First-principles data

With MS-PBEl, we obtain for cubic Ta3Te (Pm-3n) an enthalpy of formation of 0.00 eV/atom.

Calculations on CdBeZn2S4 (R3m) with r²SCAN yield a ρ of 4.030 g/cm³, an average nearest-neighbor distance ⟨d_NN⟩ of 2.268 Å, an a-axis lattice constant of 3.788 Å, a c-axis lattice parameter of 37.83 Å and an average Cd-site bond length (4 nearest neighbors) of 2.488 Å.

With PET-OMAD-S (machine-learned potential), we obtain for cubic Cu2PdY (Fm-3m) (remark: doubtful: the cell and its end members may not have kept one structure) a PdCu–YCu mixing energy (Pm-3m endmembers as reference) of -145.7 meV atom⁻¹.

Calculations on TiNbAs (P4/nmm) with HSE06 yield an electronic DOS in a window of about ±0.2 eV centered on the Fermi energy of 0.442 states/eV per atom.

With optB88-vdW, we obtain for orthorhombic Pd3PtTi2 (Pmm2) (remark: doubtful: it relaxed to a cell whose proportions differ from the given one's by over 8%) an electronic DOS in a window of about ±0.2 eV centered on the Fermi energy of 0.574 states/eV per atom.

With HSE06, we obtain for monoclinic Os2Ca2SiGeC (Cm) a speed of sound (longitudinal, polycrystalline) of 4.944 km/s, a speed of sound (shear waves, polycrystal) of 2.902 km/s and a Debye temperature from elastic constants of 367.6 K.

With r2SCAN+SOC, we obtain for monoclinic InTlMgCl4 (Cm) an enthalpy of formation of -1.51 eV/atom.

Calculations on orthorhombic BaCaSiBi (Pmmm) with r2SCAN+SOC yield a volume per atom of 31.4 Å3/atom.

With AM05, we obtain for monoclinic Zn4Au4Y2CaSr (C2/m) an electronic DOS in a window of about ±0.4 eV centered on the Fermi energy of 0.622 states/eV per atom.

Calculations on hexagonal aluminium diboride (AlB2) (P6/mmm) with MACE-MPA-0 (machine-learned potential) (remark: without LO-TO splitting) yield an ω_max(Γ) of 638 cm^-1. As measured, it has a highest zone-centre phonon of 980 cm⁻¹ (hexagonal AlB2-type, Raman scattering).

With PET-OMAD-S (machine-learned potential), we obtain for hexagonal AlGaIn2O6 (P-6m2) a bulk modulus B_0 of 184 GPa.

Calculations on kesterite ZnAg2SiS4 (+0.8% axial strain in the [110] direction) with PET-OMat-S (machine-learned potential) yield a lowest ω_opt(Γ) (< 0 if imaginary) of 33.29 cm^-1.

With AM05, we obtain for tetragonal ZnAu2Ni (P4/mmm) a volume per atom of 14.3 Å3/atom.

With HSEsol, we obtain for Ag10PtAu (Fmmm) (+1.5% biaxial strain in the (100) plane) an electronic DOS in a window of about ±0.4 eV centered on the Fermi energy of 0.233 states/eV per atom, a ΔE vs. the undeformed cell of 4.530 meV atom⁻¹ and a mean in-plane stress (negative in compression) of 2.900 GPa.

Calculations on tetragonal MgBaO2 (P4/nmm) with PBE0-1/3 yield a calculated smallest direct gap of 5.859 eV.

Calculations on monoclinic InTl2K3I6 (Cm) with PBEsol yield an enthalpy of formation of -1.13 eV/atom.

Calculations on monoclinic Pt6VTiSc4 (C2/m) with r2SCAN+rVV10 yield an electronic DOS in a window of about ±0.4 eV centered on the Fermi energy of 0.639 states/eV per atom, a near-E_F spin polarization of 6.74 % and a maximum spin magnetic moment on a single atom of 2.585 μB.

With PET-OMat-S (machine-learned potential), we obtain for hexagonal ZnCdCs2P2 (P-6m2) a shear modulus (VRH average) of 17.05 GPa, an E_VRH of 42.69 GPa, a second-order elastic constant C11 of 70.77 GPa, a second-order elastic constant C12 of 24.85 GPa, a second-order elastic constant C13 of 9.73 GPa and a second-order elastic constant C33 of 42.07 GPa.

With vdW-DF-cx, we obtain for NaLi2As (Fm-3m) a hole effective mass (harmonic mean over directions) of 0.279 mₑ, a shear modulus (VRH average) of 22.71 GPa, an E_VRH of 54.83 GPa, a second-order elastic constant C11 of 59.26 GPa and a second-order elastic constant C12 of 17.16 GPa.

With HSE06, we obtain for hexagonal Cd5La (P6/mmm) a calculated band gap E_g of 0.00 eV.

Calculations on Pb2CdSSe2 (P-3m1) with TPSSh yield a calculated smallest direct gap of 1.041 eV.

With r²SCAN, we obtain for orthorhombic Ga2AlNAs2 (Imm2) (ε = +2.25% along [100], all other strain components zero) an average nearest-neighbor distance ⟨d_NN⟩ of 2.240 Å, a minimum first-shell coordination distance d_min of Al of 2.053 Å and a longest Al bond length in the first coordination shell of 2.053 Å.

With PET-OMAD-S (machine-learned potential), we obtain for rhombohedral Zn2Be2Se3Te (R3m) a volume per atom of 20.9 Å3/atom.

Calculations on tetragonal Ni2PdPtSi2 (P4mm) with PBEsol (remark: without LO-TO splitting) yield an ω_max(Γ) of 446 cm^-1.